First-principles data

Co2NiGe (P4/mmm) by r2SCAN -> mean atomic volume 11.3 A^3/atom
Sn<sub>5</sub>SSe<sub>3</sub>Te (#107), at a pressure of 1 GPa by PET-OMAD-S (machine-learned potential) -> mean atomic volume 26.4 A^3/atom
Cd<sub>6</sub>MgZnS<sub>6</sub>Se<sub>2</sub> (#42), +2.4% (010) biaxial strain by PBEsol -> mean atomic volume 25.0 A^3/atom
ZrNiGe (#129), at a pressure of 5 GPa by r2SCAN -> mean atomic volume 15.3 A^3/atom
KYbSe<sub>2</sub> (potassium ytterbium diselenide) (#194) by HSE06 -> mean atomic volume 28.1 A^3/atom; vs lab value: KYbSe2 (R-3m): volume = 27.68 Å³/atom (293 K, diffraction)
Sr<sub>4</sub>SbNBr<sub>2</sub> (#11) by PET-OMat-S (machine-learned potential) -> mean atomic volume 32.3 A^3/atom
Ti<sub>3</sub>C<sub>2</sub>O (#12) by r2SCAN -> mean atomic volume 10.0 A^3/atom
Y<sub>2</sub>Ni<sub>4</sub>AlGe<sub>3</sub> (#115), uniaxially strained by +3% along [100] by SevenNet-0 (machine-learned potential) -> mean atomic volume 16.1 A^3/atom
Ga3SbSTe5 (R3m) by rev-vdW-DF2 -> mean atomic volume 26.8 A^3/atom
In3GaP3Sb (Amm2) by PBEsol -> mean atomic volume 26.1 A^3/atom
CuPN<sub>2</sub> (#122), +0.8% (100) biaxial strain by PET-OMat-S (machine-learned potential) -> mean atomic volume 9.8 A^3/atom
NaCuMnSe<sub>2</sub> (#8), +0.8% (001) biaxial strain by PBEsol -> mean atomic volume 20.1 A^3/atom
Fe2AuPdNi4 (P4/mmm) by LDA -> mean atomic volume 11.7 A^3/atom
La3Ru2Ge3 (C2/m), -1% biaxial strain in the (010) plane by r2SCAN+D3(BJ) -> mean atomic volume 22.8 A^3/atom
Mg<sub>2</sub>ZnBN<sub>3</sub> (#194), -1.5% (0001) biaxial strain by PET-OMat-S (machine-learned potential) -> mean atomic volume 12.1 A^3/atom
MgHf<sub>4</sub>TiNi<sub>6</sub> (#44), +1% (001) biaxial strain by r2SCAN -> mean atomic volume 15.3 A^3/atom
Li<sub>2</sub>BaCrO<sub>4</sub> (#121) by SevenNet-l3i5 (machine-learned potential) -> mean atomic volume 13.4 A^3/atom
K<sub>6</sub>AsBi (#187), +1% (10-10) biaxial strain by r2SCAN -> mean atomic volume 41.8 A^3/atom
Mo<sub>4</sub>S<sub>3</sub>SeTe<sub>4</sub> (#156), +3% (0001) biaxial strain by r2SCAN+rVV10 -> mean atomic volume 22.9 A^3/atom
Rb<sub>2</sub>In<sub>2</sub>As<sub>2</sub>O (#12) by r2SCAN -> mean atomic volume 27.8 A^3/atom
β-molybdenum digermanide, -1.2% (100) biaxial strain by PBEsol -> mean atomic volume 14.6 A^3/atom; vs lab value: unstrained MoGe2 (Pnma): volume = 15.65 Å³/atom (diffraction)
ordered InP<sub>0.2</sub>As<sub>0.8</sub> (#44), +2.25% (100) biaxial strain by vdW-DF-cx -> mean atomic volume 29.2 A^3/atom
Hf3Ni4Zn2 (C2/m) by r2SCAN -> mean atomic volume 14.8 A^3/atom
HfCoGe (#62) by PBEsol -> mean atomic volume 14.7 A^3/atom
β-tungsten trioxide (#60), at a pressure of 4 GPa by HSE06 -> mean atomic volume 12.9 A^3/atom; vs lab value: WO3 (P21/c) at ambient pressure: volume = 13.24 Å³/atom (diffraction)
Pb<sub>2</sub>CdSnTe<sub>4</sub> (#160), at a pressure of 2 GPa by MACE-MPA-0 (machine-learned potential) -> mean atomic volume 31.5 A^3/atom
Sn<sub>3</sub>Hf<sub>3</sub>C<sub>4</sub>Ge<sub>2</sub> (#156), at a pressure of 1 GPa by CHGNet 0.3.0 (machine-learned potential) -> mean atomic volume 18.9 A^3/atom
PbRuO<sub>3</sub> (#62), at a pressure of 6 GPa by HSE06 (remark: doubtful) -> mean atomic volume 11.9 A^3/atom
Ba<sub>2</sub>SnBi<sub>5</sub> (#107) by PBEsol -> mean atomic volume 32.7 A^3/atom
Nb<sub>2</sub>W<sub>3</sub>Pt (#65) by SevenNet-l3i5 (machine-learned potential) -> mean atomic volume 16.6 A^3/atom
Mn<sub>3</sub>Ge (#194), at a pressure of 16 GPa by r2SCAN (remark: doubtful) -> mean atomic volume 11.2 A^3/atom
In2GaP2As (Cm) by HSE06 -> mean atomic volume 24.6 A^3/atom